Simulation summary

cinnabar-type HgTe | DFT-PBE (remark: doubtful) | calculated energy band gap: 0.47 eV; vs observed: HgTe (F-43m): band gap 0.0 eV (300 K)
MoGeSi [#107], (110) slab, 9.1 Å film | DFT-PBE | calculated energy band gap: 0.00 eV
2H-Ag, (0001) slab, 9.6 Å film | AM05 | calculated energy band gap: 0.00 eV; vs observed: bulk Ag (Fm-3m): band gap 0 eV (a metal, no gap)
NaBiSSe [#31] | PBE0@PBE | calculated energy band gap: 2.23 eV
CaCo$_2$P$_2$ [#139] | DFT-PBE | calculated energy band gap: 0.00 eV
ordered W$_{0.5}$Mo$_{0.5}$Te$_2$ [#12], 2D slab, 1 layer | HSE06@PBE | calculated energy band gap: 1.62 eV
SrCu$_2$Ga [#166], (11$\bar{2}$0) slab, 6.4 Å film | PBE+D3(BJ) | calculated energy band gap: 0.00 eV
rocksalt GaN | PBEsol+D3 | calculated energy band gap: 0.37 eV; vs observed: GaN (P63mc): band gap 3.4 eV (bulk)
ordered BiOBr$_{0.75}$Cl$_{0.25}$ [#107] | PBE+D3(BJ) | calculated energy band gap: 2.24 eV
SnSi$_2$Ge$_3$ [#119], (100) slab, 6.1 Å film, hydrogen-capped | DFT-PBE | calculated energy band gap: 1.03 eV
AgSn$_2$ [#225], (111) slab, 15.7 Å film | DFT-PBE | calculated energy band gap: 0.00 eV
thortveitite (Sc2Si2O7) [C2/m] | DFT-PBE | calculated energy band gap: 4.39 eV
Hf$_3$TaS$_3$Se$_5$ [#6], 2D slab, 1 layer | PBE+D3(BJ) | calculated energy band gap: 0.00 eV
FeTi2S4 [C2/m], (001) surface, 10.0 Å film | RPBE (remark: doubtful) | calculated energy band gap: 0.00 eV
ordered GaTe$_{0.5}$Se$_{0.5}$ [#187] | TASK | calculated energy band gap: 1.05 eV; vs observed: GaTe0.5Se0.5 (alloy, monoclinic, C2/m): band gap 1.8 eV (nanostructure, photoluminescence)
ordered In$_{0.5}$Ga$_{0.5}$Se$_{0.5}$Te$_{0.5}$ [#8], 2D slab, 2 layers | r2SCAN+D3(BJ) | calculated energy band gap: 0.98 eV